Calculated properties

compound & space group & case & functional & remark & result & experimental value \\
\hline
Co2HfSi2 & I4/mmm & +2% biaxial strain in the (110) plane & r²SCAN & without LO-TO splitting & highest optical phonon frequency at Γ 498 cm-1 & - \\
CdZn3O4 & R3m, No. 160 & -1.6% equibiaxial strain in (11-20) & SevenNet-l3i5 (machine-learned potential) & - & mean atomic volume 13.3 Å³/atom & - \\
Ga3GeCN3 & Pm & at 1.5 GPa & r²SCAN & - & unit-cell parameter a 5.202 Å; b-axis length 3.187 Å; cell length c 5.517 Å; density 6.097 g/cc; average distance from each atom to its closest neighbor 1.927 Å; minimum first-shell distance around N 1.899 Å & - \\
In4P2AsSb & I-4, No. 82 & - & HSE & - & computed direct band gap 0.685 eV & - \\
Cu2CdSnS2Se2 & C2, No. 5 & under biaxial strain of +1.5% in the (001) plane, other dimensions fixed & GGA-PBEsol & - & E(ε) − E(0) 4.556 meV per atom; half-trace of the in-plane stress tensor (compression negative) 2.120 GPa & - \\
ScIn2AlO6 & C2/m, No. 12 & - & r²SCAN & - & formation energy from the elements -2.60 eV atom⁻¹ & - \\
chalcopyrite AgGaS2 & I-42d, No. 122 & +1.5% equibiaxial strain in (110) & PET-OMat-S (machine-learned potential) & - & E(ε) − E(0) 3.173 meV per atom; half-trace of the in-plane stress tensor (compression negative) 1.503 GPa & - \\
ZrSn2S4Se2 & Cm, No. 8 & +0.75% equibiaxial strain in (010) & r2SCAN50 & - & computed direct band gap 4.088 eV & - \\
AsCrF6 & R-3 & - & GGA-PBEsol & - & second-order elastic constant C44 46.64 GPa; highest spin moment of any atom 2.506 Bohr magnetons; Poisson's ratio (Hill) 0.056; polycrystalline longitudinal sound velocity 3.993 km/s; aggregate shear-wave velocity VS 2.739 km/s; θD from elastic constants 374.4 K & - \\
Cu2CdGeSe3Te & Cm, No. 8 & - & PET-OMat-S (machine-learned potential) & - & mean atomic volume 25.2 Å³/atom & - \\
CoSi2 & I4/mcm, No. 140 & - & GGA-PBEsol & - & density 5.389 g/cc; average distance from each atom to its closest neighbor 2.373 Å; unit-cell parameter a 5.434 Å; cell length c 4.804 Å; average nearest-neighbor distance at the 15-coordinate Si site 2.726 Å & CoSi2 (cubic, Fm-3m): density 4.95 g/cm³ \\
CsZnAs & P63/mmc & - & PET-OMat-S (machine-learned potential) & - & lowest optical-branch frequency at the BZ center (negative for an imaginary mode) 33.92 cm-1 & - \\
LaSc2NS2 & P-3m1, No. 164 & - & MACE-MPA-0 (machine-learned potential) & - & bulk elastic modulus 97 GPa & - \\
CdZnSe2 & I-42d, No. 122 & - & r²SCAN & - & formation energy from the elements -0.80 eV atom⁻¹ & - \\
ReRuRhGe & F-43m & - & HSE & - & formation energy from the elements 0.31 eV atom⁻¹ & - \\
BaCoSiO6 & P312 & on the lattice of BaIrSiO6 & LAK & - & net magnetization 0.33 μB/atom & - \\
ZrOTe & P4/nmm & - & r²SCAN & - & bulk elastic modulus 45 GPa & - \\
chalcopyrite ZnSiAs2 & - & - & HSE & - & computed band-gap energy 1.79 eV & band gap 1.7 eV \\
Ga2AlB2P5 & Cm, No. 8 & - & WC+SOC & - & computed direct band gap 0.313 eV & - \\
Cs2KCuF6 double perovskite & - & -0.8% equibiaxial strain in (111) & AK13 & - & computed band-gap energy 1.89 eV & - \\
Pd2NiSn4 & R-3m, No. 166 & - & r²SCAN & - & lowest optical-branch frequency at the BZ center (negative for an imaginary mode) 67.35 cm-1 & - \\
RuAl5 & Pmmm, No. 47 & - & LDA & - & density of states within about 0.2 eV of the Fermi energy 0.403 states/eV per atom & - \\
Na3Cu2AuC6 & C2/m, No. 12 & - & PET-MAD-S 1.6 (machine-learned potential) & - & formation energy from the elements 0.21 eV atom⁻¹ & - \\
SrHfNb2O8 & P-3m1, No. 164 & - & GGA-PBEsol & - & formation energy from the elements -2.94 eV atom⁻¹ & - \\
HfPt2Si2 & I4/mmm, No. 139 & - & SCAN & doubtful: it includes the strain energy of another functional's geometry & formation energy from the elements -0.85 eV atom⁻¹ & - \\
CaMgSe2 & P4/mmm, No. 123 & - & PET-MAD-S 1.6 (machine-learned potential) & - & θD from elastic constants 356.6 K & - \\
Ba2PtO4 & Pbam, No. 55 & - & r²SCAN & - & formation energy from the elements -1.92 eV atom⁻¹ & - \\
Mg2SnTe3 & P-3m1 & - & r²SCAN & - & density 5.341 g/cc; average distance from each atom to its closest neighbor 3.023 Å; unit-cell parameter a 4.313 Å; cell length c 10.62 Å; average nearest-neighbor distance at the 6-coordinate Mg site 3.001 Å & - \\
BaCaMg & I4mm, No. 107 & under biaxial strain of +2% in the (110) plane, other dimensions fixed & HSE & without LO-TO splitting & highest optical phonon frequency at Γ 172 cm-1 & - \\
Ge6SiC & P3m1, No. 156 & +0.75% equibiaxial strain in (0001) & PET-OMAD-S (machine-learned potential) & - & lowest optical-branch frequency at the BZ center (negative for an imaginary mode) 48.24 cm-1 & - \\
Sr2PbO4 & I4/mmm, No. 139 & - & GGA-PBEsol & - & hole effective mass (harmonic mean over directions) 1.428 m₀ & - \\
LiO & P42/mnm, No. 136 & - & HSE & - & unit-cell parameter a 4.766 Å; cell length c 3.415 Å; density 1.964 g/cc; average distance from each atom to its closest neighbor 1.699 Å; minimum first-shell distance around O 1.489 Å; longest center-to-vertex distance in the O coordination polyhedron 1.489 Å & LiO (hexagonal, P63/mmc): density 2.31 g/cm³ (298 K) \\